Simulation summary

Sc4CP2 (space group No. 55), wavelength: 633, thickness: 10 by GGA-PBEsol -> spectrally averaged (400–700 nm) volume-normalised absorption of a small nanosphere in water 10.4 μm² per μm³, spectrally averaged (700–1350 nm) volume-normalised absorption of a small nanosphere in water 5.3 μm² per μm³, avg. imaginary dielectric constant from band-to-band transitions (800–2500 nm) 5.9
GaCo2Fe8 (space group No. 12) by r²SCAN -> ΔEf -0.09 eV atom⁻¹
CaCu2V2O8 (space group P-1) by r²SCAN+U -> bulk modulus B0 75 GPa
CdRh3B (space group No. 221) by r²SCAN, at 300 K with vibrations -> equilibrium volume at 300 K (r2SCAN + phonons) 14.01 A^3/atom
In2Mg3Se6 (space group No. 146) by r²SCAN with independent particles and HSE06's gap, where absorption reaches 1 per μm (remark: 0.37 eV above the gap) -> absorption onset (α = 1 μm⁻¹) 2.37 eV
Ti6ON2 (space group No. 136) by r²SCAN -> magnetization M 0.00 μB/atom
ordered CdTe0.25S0.75 (space group No. 160) by r²SCAN+rVV10 -> max. principal κL (300 K, BTE, r2SCAN) 4.34 W m-1 K-1
TaPbSe2 (space group No. 187) by r²SCAN -> V/N 23.4 A^3/atom; vs expt.: volume 23.96 Å³/atom (diffraction)